Computed values

W3Cr5 [P4/mmm, no. 123] was studied in optB88-vdW, where its heat of formation equals 0.06 eV per atom.
NbAuLi [Cmme, no. 67] (under an applied pressure of 9 GPa) was studied in r2SCAN (remark: without LO-TO splitting), where its highest optical phonon frequency at Γ equals 481 cm-1.
Within HSE06, Ni3Ag3O4 [R-3m, no. 166] (remark: doubtful: the cell isn't fully relaxed) is found to have a DOS within ~0.2 eV of E_F of 0.225 states/eV per atom, a spin polarization P close to the Fermi level of -100 % and a maximum local spin moment of 1.324 μ_B.
CsVS2 [C2/c, no. 15] was studied in r2SCAN (remark: doubtful: the run may have ended in a false, metastable or unconverged electronic or spin state; without LO-TO splitting), where its highest optical phonon frequency at Γ equals 468 cm-1.
Within HISS, CuNiP [P4/nmm, no. 129] is found to have a computed band-gap energy of 0.00 eV.
Within HSE06, Nb4Cu [C2/m, no. 12] is found to have a mean atomic volume of 16.9 Å^3/atom.
Within PET-MAD-S 1.6 (machine-learned potential), YZrCu2 [Amm2, no. 38] is found to have a heat of formation of -0.16 eV per atom.
Within PBEsol, LaSF [R-3m] is found to have a heat of formation of -3.04 eV per atom.
Within r2SCAN, ordered Ga0.6Al0.4N [Imm2, no. 44] is found to have a mean atomic volume of 11.0 Å^3/atom.
Within r2SCAN+D3(BJ)-ATM, BaGa2O4 (barium gallate) [I41/a, no. 88] is found to have a heat of formation of -2.15 eV per atom.
Pd2PtAu [P4/mmm, no. 123] was studied in PET-OMat-S (machine-learned potential), where its stiffness matrix element C44 equals 56.39 GPa, its Poisson's ratio from the Hill-averaged bulk and shear moduli equals 0.395, its longitudinal sound velocity v_l (polycrystalline) equals 3.778 km s⁻¹, its v_t (polycrystal) equals 1.571 km s⁻¹ and its Θ_D (elastic) equals 210.1 K.
ordered Cd0.6Zn0.4Se0.4Te0.6 [Imm2, no. 44] was studied in HSE12s, where its computed direct band gap equals 1.565 eV.
RaB2H6 [R3m, no. 160] was studied in r2SCAN, where its min. optical phonon freq. at Γ (imag. as negative) equals 109.7 cm-1, its orientationally averaged electronic relative permittivity ε_r,∞ equals 3.044, its static refractive index n(0) averaged over directions equals 1.745 and its n_e − n_o equals -0.021.
Sc2InAlN4 [C2/m] was studied in PBEsol, where its heat of formation equals -1.26 eV per atom.
Within r2SCAN, TiWP2 [P-3m1, no. 164] (remark: doubtful) is found to have a polarization-averaged intraband plasma energy of 3.364 eV, an ab-plane unscreened plasma frequency of 3.559 eV and an intraband plasma frequency ω_p (E ∥ c) of 2.934 eV.
rhombohedral lanthanum ferrite (under an applied pressure of 2.5 GPa) was studied in r2SCAN, where its mean atomic volume equals 12.0 Å^3/atom. In the lab, LaFeO3 (Pnma) at ambient pressure shows a volume of 12.10 Å³/atom (50 K, diffraction).
Within LDA, SrBr2 (strontium bromide) [P42/mnm, no. 136] (keeping the CaBr2 lattice) is found to have a computed band-gap energy of 4.43 eV.
Ag2HgSiSeTe3 [Cm] was studied in HSE06, where its mean atomic volume equals 30.3 Å^3/atom.
Within r2SCAN+D3(BJ)-ATM, titanite (calcium titanium silicate) [C2/c, no. 15] is found to have a heat of formation of -3.36 eV per atom. Measurements on CaTiSiO5 (sphene) find a formation enthalpy of -2603.3 kJ/mol (298 K).
Within MACE-MPA-0 (machine-learned potential), PtAu3 [P4/mmm] is found to have a heat of formation of 0.03 eV per atom.
Ba2AuP [Fm-3m, no. 225] (+1.5% biaxial (111) strain at constant perpendicular cell length) was studied in PBEsol (remark: doubtful), where its orientationally averaged electronic relative permittivity ε_r,∞ equals 19.60 and its static refractive index n(0) averaged over directions equals 4.427.
Within PET-OMAD-S (machine-learned potential), BaInP [P3m1, no. 156] is found to have a VRH shear modulus G of 20.33 GPa, a Young's modulus E in the Hill approximation of 51.14 GPa, a stiffness matrix element C11 of 64.29 GPa, a stiffness matrix element C12 of 18.91 GPa, a stiffness matrix element C13 of 26.15 GPa and a stiffness matrix element C33 of 47.08 GPa.
Cs3Au2Br [Immm, no. 71] (under an applied pressure of 2 GPa) was studied in PBEsol, where its mean atomic volume equals 39.9 Å^3/atom.
Within r2SCAN, Cd2GeSe4 [I-42m, no. 121] (biaxial ε_∥ = +1.6%, (001) plane) is found to have a mean atomic volume of 29.0 Å^3/atom.